FeSi-type RhGe | r2SCAN (remark: metallic, and in good metals electrons carry most of the heat) | bulk over shear modulus 1.85 | longitudinal sound speed 4.11 km/s | transverse sound speed 2.30 km/s | mean sound speed 2.56 km/s | Debye temperature 311 K | minimum lattice thermal conductivity 0.81 W/(m K); vs experimental value: Debye temperature 357 K (calorimetric, T^3 term of the low-temperature heat capacity)
CeMn(AsO4)2 (I-4m2) | r2SCAN+U | bulk over shear modulus 2.76 | longitudinal sound speed 6.13 km/s | transverse sound speed 3.03 km/s | mean sound speed 3.40 km/s | Debye temperature 431 K | minimum lattice thermal conductivity 1.2 W/(m K)
Ti₂Si₃ (#69) | r2SCAN (remark: metallic, and in good metals electrons carry most of the heat) | bulk over shear modulus 1.34 | longitudinal sound speed 8.20 km/s | transverse sound speed 5.02 km/s | mean sound speed 5.54 km/s | Debye temperature 674 K | minimum lattice thermal conductivity 1.7 W/(m K)
Y₄Pt₃Au (#25) | r2SCAN (remark: metallic, and in good metals electrons carry most of the heat) | bulk over shear modulus 3.25 | longitudinal sound speed 3.75 km/s | transverse sound speed 1.75 km/s | mean sound speed 1.97 km/s | Debye temperature 208 K | minimum lattice thermal conductivity 0.51 W/(m K)
clinopyroxene MgGeO3 (C2/c) | r2SCAN | bulk over shear modulus 1.72 | longitudinal sound speed 7.15 km/s | transverse sound speed 4.09 km/s | mean sound speed 4.55 km/s | Debye temperature 611 K | minimum lattice thermal conductivity 1.7 W/(m K); vs experimental value: MgGeO3 (ilmenite structure, R-3): longitudinal speed of sound 7.97 km/s (polycrystal), transverse speed of sound 4.21 km/s (polycrystal)
Ag2MnFe2(PO4)3 (C2/c) | r2SCAN+U | bulk over shear modulus 2.68 | longitudinal sound speed 6.30 km/s | transverse sound speed 3.14 km/s | mean sound speed 3.53 km/s | Debye temperature 467 K | minimum lattice thermal conductivity 1.4 W/(m K)
ZrFeSi (#129) | r2SCAN (remark: metallic, and in good metals electrons carry most of the heat) | bulk over shear modulus 1.73 | longitudinal sound speed 6.49 km/s | transverse sound speed 3.71 km/s | mean sound speed 4.12 km/s | Debye temperature 490 K | minimum lattice thermal conductivity 1.2 W/(m K)
Mg₅In₆Al (#71) | r2SCAN (remark: metallic, and in good metals electrons carry most of the heat) | bulk over shear modulus 2.71 | longitudinal sound speed 3.72 km/s | transverse sound speed 1.85 km/s | mean sound speed 2.08 km/s | Debye temperature 219 K | minimum lattice thermal conductivity 0.52 W/(m K)
NbMnAs (#62) | r2SCAN (remark: metallic, and in good metals electrons carry most of the heat) | bulk over shear modulus 1.91 | longitudinal sound speed 5.69 km/s | transverse sound speed 3.16 km/s | mean sound speed 3.52 km/s | Debye temperature 424 K | minimum lattice thermal conductivity 1.1 W/(m K)
Ba₂Se₃ (#109) | r2SCAN+rVV10 | bulk over shear modulus 2.05 | longitudinal sound speed 3.30 km/s | transverse sound speed 1.80 km/s | mean sound speed 2.00 km/s | Debye temperature 188 K | minimum lattice thermal conductivity 0.38 W/(m K)
Sc₄Au₃In (#166) | r2SCAN (remark: metallic, and in good metals electrons carry most of the heat) | bulk over shear modulus 2.95 | longitudinal sound speed 4.04 km/s | transverse sound speed 1.95 km/s | mean sound speed 2.20 km/s | Debye temperature 241 K | minimum lattice thermal conductivity 0.60 W/(m K)
Ba₂MnPd₃As₄ (#115) | r2SCAN (remark: metallic, and in good metals electrons carry most of the heat) | bulk over shear modulus 2.11 | longitudinal sound speed 4.14 km/s | transverse sound speed 2.24 km/s | mean sound speed 2.49 km/s | Debye temperature 268 K | minimum lattice thermal conductivity 0.62 W/(m K)
TmTe₂ (#129) | r2SCAN+rVV10 (remark: metallic, and in good metals electrons carry most of the heat) | bulk over shear modulus 2.41 | longitudinal sound speed 3.54 km/s | transverse sound speed 1.83 km/s | mean sound speed 2.05 km/s | Debye temperature 201 K | minimum lattice thermal conductivity 0.44 W/(m K)
langasite-type Ba₃Ga₃TaSi₂O₁₄ | r2SCAN | bulk over shear modulus 2.06 | longitudinal sound speed 5.51 km/s | transverse sound speed 2.99 km/s | mean sound speed 3.34 km/s | Debye temperature 409 K | minimum lattice thermal conductivity 1.1 W/(m K)
Cs₃P₇ (#76) | r2SCAN+rVV10 | bulk over shear modulus 2.45 | longitudinal sound speed 2.68 km/s | transverse sound speed 1.38 km/s | mean sound speed 1.54 km/s | Debye temperature 142 K | minimum lattice thermal conductivity 0.29 W/(m K)
YbPb₃ (#221) | r2SCAN (remark: metallic, and in good metals electrons carry most of the heat) | bulk over shear modulus 2.37 | longitudinal sound speed 2.53 km/s | transverse sound speed 1.31 km/s | mean sound speed 1.47 km/s | Debye temperature 143 K | minimum lattice thermal conductivity 0.31 W/(m K)
Ba3Bi2ZnO9 (P-3m1) | r2SCAN (remark: metallic, and in good metals electrons carry most of the heat) | bulk over shear modulus 1.93 | longitudinal sound speed 5.12 km/s | transverse sound speed 2.83 km/s | mean sound speed 3.15 km/s | Debye temperature 382 K | minimum lattice thermal conductivity 0.99 W/(m K)
Nb₂V₃Mo (#166) | r2SCAN (remark: metallic, and in good metals electrons carry most of the heat) | bulk over shear modulus 2.92 | longitudinal sound speed 6.26 km/s | transverse sound speed 3.03 km/s | mean sound speed 3.41 km/s | Debye temperature 406 K | minimum lattice thermal conductivity 1.1 W/(m K)
PrRe₄Si₂ (#65) | r2SCAN (remark: metallic, and in good metals electrons carry most of the heat) | bulk over shear modulus 1.50 | longitudinal sound speed 5.08 km/s | transverse sound speed 3.02 km/s | mean sound speed 3.34 km/s | Debye temperature 385 K | minimum lattice thermal conductivity 0.93 W/(m K)
KMnCl₃·2H₂O (#2) | r2SCAN+U | bulk over shear modulus 2.34 | longitudinal sound speed 3.75 km/s | transverse sound speed 1.96 km/s | mean sound speed 2.19 km/s | Debye temperature 259 K | minimum lattice thermal conductivity 0.67 W/(m K)
BaF₃ (#11) | r2SCAN | bulk over shear modulus 2.30 | longitudinal sound speed 3.87 km/s | transverse sound speed 2.03 km/s | mean sound speed 2.27 km/s | Debye temperature 271 K | minimum lattice thermal conductivity 0.71 W/(m K)
LaMg₂Al (#63) | r2SCAN (remark: metallic, and in good metals electrons carry most of the heat) | bulk over shear modulus 1.42 | longitudinal sound speed 5.10 km/s | transverse sound speed 3.07 km/s | mean sound speed 3.39 km/s | Debye temperature 344 K | minimum lattice thermal conductivity 0.72 W/(m K)
Au₂Si (#225) | r2SCAN (remark: metallic, and in good metals electrons carry most of the heat) | bulk over shear modulus 4.16 | longitudinal sound speed 3.66 km/s | transverse sound speed 1.56 km/s | mean sound speed 1.76 km/s | Debye temperature 201 K | minimum lattice thermal conductivity 0.55 W/(m K)
V12AlSn3 (Pmmm) | r2SCAN (remark: metallic, and in good metals electrons carry most of the heat) | bulk over shear modulus 1.67 | longitudinal sound speed 5.59 km/s | transverse sound speed 3.23 km/s | mean sound speed 3.58 km/s | Debye temperature 429 K | minimum lattice thermal conductivity 1.1 W/(m K)